First-principles data

Formula & Symmetry & measured & Method & Remark & Result \\
\hline
wurtzite GaSb & P6$_{3}$mc & GaSb (F-43m): Poisson's ratio 0.248 (isotropic average of measured elastic constants), Vickers hardness 3.9 GPa, longitudinal speed of sound 4.3 km/s, transverse speed of sound 2.52 km/s; GaSb (zincblende, F-43m): Debye temperature 269 K (calorimetric, low-temperature limit) & DFT (PBE) & doubtful & elastic tensor component C$_{44}$ 22.81 GPa; Poisson's ratio (Hill) 0.254; calculated Vickers hardness (empirical relation) 4.001 GPa; isotropic aggregate V$_{P}$ 3.893 km s⁻¹; transverse elastic wave velocity in the polycrystal 2.235 km s⁻¹; Θ$_{D}$ (elastic) 237.9 K \\
PbSnCs$_{2}$I$_{6}$ & P4/mmm & - & DFT (PBEsol) & - & elastic tensor component C$_{44}$ 3.83 GPa \\
InScYN$_{3}$ & P3m1 & - & PET-OMat-S (machine-learned potential) & - & elastic tensor component C$_{44}$ 75.50 GPa \\
GaInSSe & P-6m2 & - & PET-OMAD-S+D3(BJ) (machine-learned potential) & - & elastic tensor component C$_{44}$ 12.73 GPa; Poisson's ratio (Hill) 0.279 \\
Cd$_{2}$SSe & P-4m2 & - & Stillinger-Weber (force field) & - & elastic tensor component C$_{44}$ 40.78 GPa; Poisson's ratio (Hill) 0.240; isotropic aggregate V$_{P}$ 4.447 km s⁻¹; transverse elastic wave velocity in the polycrystal 2.600 km s⁻¹; Θ$_{D}$ (elastic) 288.9 K \\
rock-salt ScSb & Fm-3m & - & DFT-LDA & - & elastic tensor component C$_{44}$ 24.69 GPa; Poisson's ratio (Hill) 0.279; isotropic aggregate V$_{P}$ 4.759 km s⁻¹; transverse elastic wave velocity in the polycrystal 2.637 km s⁻¹; Θ$_{D}$ (elastic) 304.7 K \\
In$_{2}$ZnSiO$_{6}$ & R-3 & - & SevenNet-l3i5 (machine-learned potential) & - & elastic tensor component C$_{44}$ 52.38 GPa; Poisson's ratio (Hill) 0.303; isotropic aggregate V$_{P}$ 5.959 km s⁻¹; transverse elastic wave velocity in the polycrystal 3.167 km s⁻¹; Θ$_{D}$ (elastic) 476.1 K \\
Ca$_{2}$In$_{2}$AsSb & P4mm & - & PET-OMAD-S (machine-learned potential) & - & elastic tensor component C$_{44}$ 15.48 GPa; Poisson's ratio (Hill) 0.248; isotropic aggregate V$_{P}$ 3.556 km s⁻¹; transverse elastic wave velocity in the polycrystal 2.059 km s⁻¹; Θ$_{D}$ (elastic) 224.4 K \\